Al1 In1 Pd4 (Pmn21), (120) slab | RPBE | DFT (RPBE) adsorption energy for H*: -0.34 eV
O5 Sb1 Ta1 (Cc) | DFT-HSE06 | theoretical VBM–CBM gap: 4.1 eV
As1 Bi3 Te3 (P21/m), (101) slab | r2SCAN+rVV10 | surface energy: 0.2 J m⁻²
Cr2C6SbTe2 (P-6m2) | SCAN | E_f: -0.1 eV per atom
Ba1 Bi4 Li2 O12 (C2/m) | DFT-HSE06 | theoretical VBM–CBM gap: 2.7 eV
Al1 P1 S1 Zn1 (Pmc21) | DFT-r2SCAN | density ρ: 3.21 g/cm^3 | energy relative to competing phases: 11 meV/atom | energy of cohesion: 3.71 eV per atom
Tl3Sc5O12 (R-3) | DFT-r2SCAN | cell volume per atom: 13 Å3/atom
Ba3Zr2S7 (P21/m) | r2SCAN+rVV10 | shear modulus: 27 GPa | E-modulus: 69 GPa; vs observed: Ba3Zr2S7 (P42/mnm): Young's modulus = 69 GPa (nanoindentation of a single crystal)
O1 Re3 Ru1 (P-3m1) | DFT-r2SCAN | cell volume per atom: 14 Å3/atom
MgMnZn4Sn6Sb3As9 (P1) | r2SCAN+rVV10 | E_f: -0.2 eV per atom
Br1 Cs1 Pb26 Se26 (Fm-3m) | DFT-r2SCAN | cell volume per atom: 30 Å3/atom
Hf23 N24 (R-3m) | r2SCAN+rVV10 | cell volume per atom: 12 Å3/atom
Bi1 La1 O4 (C2/c) | DFT-r2SCAN | bulk elastic modulus: 124 GPa
Ba2 Ca3 Cs2 H8 S2 (I4/mmm) | DFT-r2SCAN | magnetic moment per atom: 0.0 μB per atom
As1 Ru1 Sb1 (Pmn21) | r2SCAN+rVV10 | cell volume per atom: 19 Å3/atom
Cd3 Cu2 Ge4 S12 (I-4), (116) slab | DFT-r2SCAN (remark: may be polar) | surface energy: 0.5 J m⁻²
luzonite Cu3AsS4, (112) slab | r2SCAN+rVV10 | surface energy: 0.5 J m⁻²
K1 Li2 P1 (Pmmn) | DFT-r2SCAN | theoretical VBM–CBM gap: 1.5 eV
Bi1 F2 O4 Sr1 Ta1 (Pc) | r2SCAN+rVV10 | density ρ: 7.89 g/cm^3 | energy relative to competing phases: 72 meV/atom | energy of cohesion: 5.90 eV per atom
C9 Sc4 V6 (C2/m), He(i) center | DFT-r2SCAN | binding energy of a single interstitial He atom: -2.16 eV | ΔV on adding one He atom: 4.0 Å^3 | change in total magnetization of the cell upon insertion of one He atom: 0.00 μB
Cu3Al (Pmmn), (102) surface | DFT-r2SCAN | surface energy: 1.6 J m⁻²
Ag3 C1 Ti2 (P-3m1) | DFT-r2SCAN | bulk elastic modulus: 117 GPa
Fe1 Ge1 Sc1 (Pnma) | DFT-r2SCAN | maximum atomic magnetic moment μ_max: 2.74 μB | magnetisation μ_0M: 0.00 T | abs(P(E_F)): 0.00 % | FM stabilisation energy against the most favourable competing order: -37 meV per magnetic atom; vs observed: Fe1 Ge1 Sc1 (P-62m): ordered moment = 0.53 μB (for Fe, at 4 K, by neutron diffraction, on a single crystal)
Th2C (R-3m) | r2SCAN+D4 | Wulff-averaged surface energy: 1.15 J m⁻² | fraction of the Wulff shape covered by the predominant {hkl} family: 35 % | flatness of the crystal's equilibrium form: 1.43 | Wulff shape elongation: 1 | degree of sphericity of the equilibrium crystal habit: 0.91 | energy of formation of a 5 nm nanocrystal: -0.033 eV per atom
Mn4As3Te (Cmmm) | DFT-r2SCAN | bulk elastic modulus: 71 GPa
C4 Sc1 Ta1 W2 (Pnma) | DFT-r2SCAN | cell volume per atom: 11 Å3/atom
AgRh2F7 (Imma) | DFT-r2SCAN | cell volume per atom: 15 Å3/atom
C3 Cr4 N1 (P-6m2) | DFT-r2SCAN | energy of cohesion: 5.30 eV per atom | Fermi-level density of states: 0.279 per eV per atom
Al2SbAs (C2), interstitial H | r2SCAN+rVV10, against HSE06's band edges | depth of the defect's deepest level from the nearer band edge: 0.61 eV | donor ionization energy ΔE_D from the conduction band edge: 1.17 eV | acceptor charge transition level referenced to the VBM: 0.61 eV | E_f(H_i⁺, E_F = E_VBM): 1.20 eV
Fe1 Mn1 O4 Y1 (P21/c) | DFT-HSE06 | cell volume per atom: 13 Å3/atom
orthorhombic lanthanum rhodate, (121) slab | DFT-PBEsol | surface energy: 1.4 J m⁻²
As2 Se4 Si1 (P42/m) | r2SCAN+rVV10 | density ρ: 4.02 g/cm^3 | energy relative to competing phases: 20 meV/atom | energy of cohesion: 3.37 eV per atom